Na3CaTaO5 [P-1, no. 2] by DFT-r2SCAN -> enthalpy of formation -2.66 eV per atom
HfP2S6 [Fdd2, no. 43] by vdW-DF3-opt2 -> D_calc 3.11 g cm⁻³, formation energy ΔEcp relative to the most competing phases 13 meV per atom
TlHgCl3 [Pnma] by DFT-HSE06 -> theoretical Eg^dir 3.45 eV; vs lab value: band gap = 2.74 eV (single crystal, 292 K, optical absorption edge)
high-k/metal gate stack of TiN over 1.8 nm HfO2 over 0.4 nm SiO2 with 3 N incorporated in the oxygen plane by PBEsol interface lineup with HSE06 oxide band edges -> effective work function 4.17 eV
Si: silicon with 1 Cu, 1 Si and 2 H added, in charge state +1, structure c88d21 by our DFT code (PBEsol) -> energy relative to the starting structure -1.29 eV
Pd2GaAl [P2_1, no. 4], (100) facet by RPBE -> hydrogen adsorption energy calculated with the RPBE functional 0.35 eV, CO adsorption energy (RPBE) -0.65 eV, DFT-RPBE adsorption energy of atomic hydrogen minus that of CO 1.00 eV
NdNi4In [F-43m, no. 216] by DFT-r2SCAN -> D_calc 9.25 g cm⁻³, formation energy ΔEcp relative to the most competing phases 18 meV per atom, N(EF) 0.60 per eV per atom
SmPdCu4 [R3m] by BEEF-vdW -> D_calc 8.76 g cm⁻³, N(EF) 0.58 per eV per atom
HgIn2Se4 [I-42m] by a search for surface states (r2SCAN) -> theoretical surface bandgap Eg 0.86 eV
GaN: GaN with 1 Mg and 1 Zn added, and 2 Ga and 1 N removed, structure 5984bf by our DFT code (PBEsol) -> energy relative to the starting structure -0.96 eV
vacancy on a four-coordinated site in the polar phase of HfO2 for Δμ(O) = −4.15 eV by DFT-HSE06 (remark: Fermi level 2 eV below the conduction edge) -> defect formation energy 2.19 eV
Sr2Sb2O7 [Imma, no. 74] by DFT-r2SCAN -> high-frequency dielectric constant ε∞ (r2SCAN) 3.70
monoclinic Li3InCl6 [C2/m] by r2SCAN+rVV10 -> enthalpy of formation -1.84 eV per atom
Ca2InN [Cmcm], (150) surface by r2SCAN+rVV10 -> vacuum work function 3.03 eV
CsC2 [R-3m, no. 166] by r2SCAN+rVV10 -> volume 35.8 Å^3/atom
sodium-doped SnS (10^20.1 cm⁻³) codoped with antimony (10^19.8 cm⁻³) and grown at T = 420 °C with anion share 1 by VASP (PBEsol with hybrid band edges) -> log10 p (cm^-3) 19.80, acceptor ionization energy EA 0.00140 eV, log10 concentration at the solubility limit (at./cm³) 20.20, supersaturation expressed as a chemical potential difference -0.0485 eV
ScRe2SiC [Cmcm] by DFT-r2SCAN -> volume 14.8 Å^3/atom
LiAsTeO6 [P312] by r2SCAN+rVV10 -> effective mass of electrons 0.48 m₀
rock-salt ScSe [Fm-3m], (100) surface by r2SCAN+rVV10 -> vacuum work function 3.16 eV
rhombohedral Pb3(PO4)2 by DFT-r2SCAN -> volume 13.6 Å^3/atom; vs lab value: Pb3(PO4)2 (C2/c): volume = 13.72 Å³/atom (diffraction)
H3CO–Si(O)–CH2–Si–H surface dimer by Quantum ESPRESSO (PBE, equivalent core) -> Si 2p binding energy shift of the right atom 0.54 eV
Rh6IrPt4 [C2/m], (31-1) surface by PET-MAD, on a structure that it relaxed and DFT didn't -> nitrogen adatom adsorption energy Ead predicted by an ML potential on its own relaxed structure -0.42 eV, oxygen adatom adsorption energy Ead predicted by an ML potential on its own relaxed structure 0.09 eV, difference in adsorption energies Ead(N) − Ead(O) predicted by an ML potential on its own relaxed structures -0.51 eV
Ru: the Ru(0001) surface with 1 F and 2 Ru added, structure 11f79f by our DFT code (PBEsol) -> energy relative to the starting structure -0.54 eV
Pt3Ge/Ru(0001) (ε = −1.5%, T = 250 °C) by RPBE energies in a Boltzmann average over cells with 0 to 3 CO -> fractional coverage of CO 0.00 ML